DFT results

At the HSE level, LiTlNpF6 (P-31c) shows a computed least direct gap of 4.17 eV.
According to r2SCAN+rVV10, Cs2AuH (Cmcm) has a computed least direct gap of 0.51 eV and a computed band gap with spin-orbit coupling of 0.53 eV.
At the r2SCAN+U level, MnGa2O4 (C2/m) shows a computed least direct gap of 2.25 eV.
According to HSE, CoMn2O6 (Cmce) has a computed least direct gap of 2.85 eV.
According to HSE, SrIn2N2 (P63/mmc) has a computed least direct gap of 1.11 eV and a computed band gap with spin-orbit coupling of 1.11 eV.
According to HSE, UH2Cl2 (R-3m) has a computed least direct gap of 2.71 eV.
At the HSE level, K2TaF7 (Pnma) shows a computed least direct gap of 7.90 eV, a computed band gap with spin-orbit coupling of 7.86 eV and a computed least direct gap with spin-orbit coupling of 7.86 eV.
At the r2SCAN+rVV10 level, AgHIBr (R3m) shows a computed least direct gap of 2.31 eV and a computed band gap with spin-orbit coupling of 2.10 eV.
According to HSE, NaInSiF6 (P312) has a computed least direct gap of 5.46 eV and a computed band gap with spin-orbit coupling of 5.27 eV.
At the HSE level, AgGaCr4S8 (F-43m) shows a computed least direct gap of 1.81 eV.
At the HSE level, EuCuSF (P4/nmm) shows a computed least direct gap of 2.19 eV.
According to HSE, NbSeSCl2 (P-1) has a computed least direct gap of 2.42 eV and a computed band gap with spin-orbit coupling of 2.27 eV.
According to HSE, CdAuO2 (P-1) has a computed least direct gap of 2.58 eV, a computed band gap with spin-orbit coupling of 2.16 eV and a computed least direct gap with spin-orbit coupling of 2.53 eV.
According to HSE, double perovskite LiNd2IrO6 (remark: 4f levels left out) has a computed least direct gap of 1.55 eV.
At the HSE level, BaZn(BO3)F (P-6) shows a computed least direct gap of 6.10 eV and a computed band gap with spin-orbit coupling of 5.46 eV. Experimentally, BaZn(BO3)F (P-6) has an optical gap of 5.56 eV (UV cut-off).
According to HSE, KCuMnBr5 (C2/c) has a computed least direct gap of 0.91 eV.